Calculated properties

Q: What does PBEsol give for LaRbS2 in R-3m, no. 166 ((10-10) plane strained biaxially by +2.4%, remaining dimensions unchanged)?
A: The calculated band gap is 2.55 eV.
Measurements on LaRbS2 (R-3m) find a band gap of 3.84 eV (doped, band edge in photoluminescence excitation).

Task: estimate the GW (G0W0@PBE) result for alpha-gallium mononitride (under biaxial strain of +1.5% in the (0001) plane).
Answer: calculated band gap 2.89 eV
Experimentally, unstrained GaN (wurtzite, P63mc) has a band gap of 3.5 eV.

Q: What does PBE give for InBi2N3 in I4/mmm, no. 139?
A: The ρ is 9.743 g/cc, the average nearest-neighbor distance ⟨d_NN⟩ is 2.264 Å, the a is 3.564 Å, the unit-cell parameter c is 15.43 Å and the average Bi-site bond length (6 nearest neighbors) is 2.606 Å.

Task: estimate the PBEsol result for MgCdAl4O8 in F-43m.
Answer: electron effective mass m* 0.34 m0

Q: What does AM05 give for a two-dimensional (2D) nanosheet of VZrP2Cl2 (keeping the ZrVAs2Cl2 lattice) (remark: doubtful)?
A: The WF is 4.88 eV.

Q: What does PET-OMat-S (machine-learned potential) give for Ni4SiGe3 in Pmn21?
A: The G_VRH is 54.11 GPa, the Young's modulus (Voigt–Reuss–Hill average) is 143.8 GPa, the ν_H is 0.328, the speed of sound (longitudinal, polycrystalline) is 5.306 km/s, the v_t (polycrystal) is 2.682 km/s and the Debye temperature derived from elastic moduli is 378.2 K.

Q: What does GLLB-SC give for NbTaAg2O6 in R3, no. 146 (at 6 gigapascals)?
A: The electron effective mass m* is 0.68 m0.

Task: estimate the PBE result for RuCdP2 in R3m, no. 160.
Answer: average Fermi velocity 3.538 10⁵ m/s

Q: What does PBE give for antifluorite dilithium oxide?
A: The cell volume per atom is 8.3 Å³/atom.
Measurements on it find a volume of 8.22 Å³/atom (diffraction).

Q: What does PBEsol give for Al3Sc2Y3N8 in Cm, no. 8?
A: The calculated band gap is 1.25 eV.

Q: What does PBE+D3(BJ) give for ReWS2Se2 in P-6m2, no. 187 (under biaxial strain of -0.8% in the (11-20) plane)?
A: The a is 3.133 Å, the unit-cell parameter c is 12.53 Å, the ρ is 9.184 g/cc, the average nearest-neighbor distance ⟨d_NN⟩ is 2.466 Å, the shortest bond length from W to its first coordination sphere is 2.403 Å and the distance from W to its farthest first-shell neighbor is 2.409 Å.

Task: estimate the revPBE result for Pb3BiRb2 in R-3m, no. 166.
Answer: frequency of the lowest Γ-point optical mode (negative values denote imaginary frequencies) -54.30 cm-1

Q: What does rigid-ion Morse (force field) give for Zr2TiO6 in Immm, no. 71 (at 1.5 gigapascals) (remark: without LO-TO splitting)?
A: The highest phonon wavenumber at q = 0 (without LO–TO splitting) is 867 cm-1.

Task: estimate the LDA result for Rh (metallic rhodium) in Fm-3m, no. 225.
Answer: cell volume per atom 13.3 Å³/atom
Experimentally, it has a volume of 13.75 Å³/atom (diffraction).

Task: estimate the PET-OMat-S (machine-learned potential) result for Ca3P2 (tricalcium diphosphide) in P-3m1, no. 164 (uniaxial strain ∥ [11-20]: +2%, transverse dimensions constant).
Answer: strain-induced change in total energy 2.533 meV per atom and uniaxial stress (+ tensile, − compressive) 1.515 GPa

Task: estimate the PBE+D3(BJ) result for GaAlP2 in P3m1 (P3m1 order with 25% unlike pairs) (remark: doubtful: it includes the strain energy of another functional's geometry).
Answer: total energy minus that of the P3m1 configuration in which 38% of pairs are unlike -0.646 meV per atom

Task: estimate the r²SCAN+D3(BJ) result for AlGa2BAs4 in P3m1, no. 156 (uniaxial strain ∥ [1-100]: -4.5%).
Answer: cell volume per atom 19.7 Å³/atom

Q: What does PBEsol give for Al2O3 (aluminium oxide) in Pna21, no. 33 (under biaxial strain of -1% in the (001) plane)?
A: The cell volume per atom is 8.9 Å³/atom.
In experiments on unstrained Al2O3 (Pna21), the volume is 8.97 Å³/atom (diffraction).

Q: What does r2SCAN give for NbTa2N3 in Imm2, no. 44 (Imm2-ordered, unlike-pair fraction 42%) (remark: doubtful: it includes the strain energy of another functional's geometry)?
A: The total energy minus that of the Imm2 configuration in which 50% of pairs are unlike is -1.658 meV per atom.

Q: What does PET-OMAD-S (machine-learned potential) give for anti-CdI2-type dititanium monoxide ((0001) plane strained biaxially by -4.5%, remaining dimensions unchanged) (remark: without LO-TO splitting)?
A: The highest phonon wavenumber at q = 0 (without LO–TO splitting) is 593 cm-1.

Q: What does r2SCAN give for NbTaSb2 in Imm2, no. 44?
A: The frequency of the lowest Γ-point optical mode (negative values denote imaginary frequencies) is 102.2 cm-1.

Task: estimate the SevenNet-0 (machine-learned potential) result for Sr2NiCoO6 in P4/mmm.
Answer: cell volume per atom 11.8 Å³/atom

Task: estimate the HSE06@PBE result for Mo4S3Se5 in Pm, no. 6 (uniaxial strain ∥ [100]: +1%, transverse dimensions constant).
Answer: calculated band gap 1.19 eV

Q: What does GFN1-xTB (tight binding) give for Ti4CN3 in C2/m, no. 12 (uniaxial strain ∥ [100]: +0.8%)?
A: The cell volume per atom is 9.4 Å³/atom.

Q: What does PBE give for TiSnPb2O6 in Fm-3m, no. 225 (under biaxial strain of -0.75% in the (001) plane)?
A: The electron effective mass m* is 0.27 m0.

Task: estimate the WC result for bcc strontium.
Answer: calculated band gap 0.00 eV
In the lab, Sr (fcc, Fm-3m) shows a band gap of 0 eV (a metal, no gap).

Q: What does PET-OMat-S (machine-learned potential) give for GaIn2As3 in Imm2, no. 44 (strained +2.25% in shear between [001] and [100]) (remark: without LO-TO splitting)?
A: The highest phonon wavenumber at q = 0 (without LO–TO splitting) is 233 cm-1.

Q: What does PBEsol give for Na3PAs2I2 in Fmm2, no. 42?
A: The heat of formation is -0.51 eV per atom.

Task: estimate the PBE result for fluorite calcium difluoride.
Answer: calculated lowest direct bandgap 7.444 eV
Experimentally, it has a smallest direct gap of 12.1 eV (far-UV reflectance).

Task: estimate the LDA result for InAg in C2/m, no. 12 (under biaxial strain of -1.2% in the (001) plane).
Answer: calculated band gap 0.00 eV

Task: estimate the PBE+D3(BJ) result for HfSSe in P3m1, no. 156 (uniaxial strain ∥ [1-100]: +1.5%, transverse dimensions constant).
Answer: strain-induced change in total energy 1.985 meV per atom and uniaxial stress (+ tensile, − compressive) 1.928 GPa

Q: What does HSE06+D3(BJ) give for In3AlPAs3 in Pm, no. 6 (at 1.5 gigapascals)?
A: The calculated lowest direct bandgap is 1.142 eV.